Calculated properties

compound  space group  case  functional  atomic volume [Å^3/atom]  lab value
theta-TaN  P-6m2  -  optB88-vdW  11.0  volume 10.78 Å³/atom (diffraction)
GeSc2SeTe3  Imm2  +1.5% biaxial strain in the (100) plane  MACE-MPA-0 (machine-learned potential)  29.4  -
GeBi2S2Te2  Imm2, #44  -  PET-MAD-S 1.6 (machine-learned potential)  30.5  -
SnSiO4  Cmmm, #65  under uniaxial strain of +0.5% in the [100] direction  rigid-ion Morse (force field)  10.1  -
Al3As2Sb  P3m1, #156  -  PBE+D3(BJ)  24.7  -
GeSiCSn  R3m, #160  -  rev-vdW-DF2  18.2  -
NbVNi6  C2/m, #12  under uniaxial strain of -1% in the [001] direction  MACE-MPA-0 (machine-learned potential)  12.0  -
Cr3PO7  R3m, #160  -  DFT-PBEsol  11.3  -
Cd2SbNbAs4  Pmm2, #25  -  DFT-PBEsol  27.6  -
ZnSbBiSe  P4/nmm, #129  at 3 GPa  DFT-PBEsol  22.9  -
TaWAs4  Cmmm, #65  -  PET-OMAD-S (machine-learned potential)  16.1  -
InGa2Sb3  P3m1  at 1.5 GPa  DFT-PBEsol  29.7  -
In4SbAs3  P-43m, #215  -  DFT-PBEsol  30.5  -
rhombohedral GeTe  -  -0.75% isotropic strain within the (0001) plane  PET-OMat-S (machine-learned potential)  28.3  unstrained GeTe (Fm-3m): volume 27.16 Å³/atom (diffraction)
In5P3Sb2  Cm, #8  +2.4% isotropic strain within the (001) plane  r²SCAN+rVV10  29.6  -
Au2P3  C2/m, #12  -  DFT-PBE  19.5  volume 18.77 Å³/atom (diffraction)
Mo2Ti2Si3Ge  Pm, #6  -  DFT-PBEsol  14.8  -
Ta2N  P63/mmc  -  PET-MAD-S 1.6 (machine-learned potential)  13.4  -
Mo3Cr3Si2  R32, #155  under uniaxial strain of +3% in the [0001] direction  DFT-r2SCAN  13.2  -
RbLaCuO3  Imm2, #44  at 6 GPa  MACE-MPA-0 (machine-learned potential)  15.1  -
TaVF  Cm, #8  +3% isotropic strain within the (001) plane  DFT-PBEsol  13.9  -
In3GaSe3S  P3m1, #156  -1.2% isotropic strain within the (0001) plane  r²SCAN+rVV10  27.0  -
CsGaOSe  Pmm2  at 1 GPa  SevenNet-l3i5 (machine-learned potential)  25.3  -
InY2AlN4  P-4m2  -1% uniaxial strain along [100]  DFT-PBE  15.2  -
Al3PAs2  Imm2  -  PET-OMAD-S (machine-learned potential)  22.0  -
Zr2AlN  P63/mmc, #194  +1.6% isotropic strain within the (0001) plane  DFT-PBE  17.0  -
marcasite-type FeSe2  Pnnm, #58  -  PW91  16.8  volume 16.52 Å³/atom (198 K, diffraction)
InAl2PAs2  Imm2, #44  -  DFT-PBE  24.3  -
W2AlN3  Immm, #71  at 4 GPa  PET-MAD-S 1.6 (machine-learned potential)  9.4  -
Be12Co  I4/mmm  -  DFT-PBE  8.0  -
La2WO6  P212121  -1% uniaxial strain along [010]  DFT-PBEsol  14.5  unstrained La2WO6 (Pmn21): volume 15.04 Å³/atom (298 K, diffraction)
CrNbO4  I-4m2, #119  -0.5% isotropic strain within the (110) plane  SevenNet-l3i5 (machine-learned potential)  12.5  -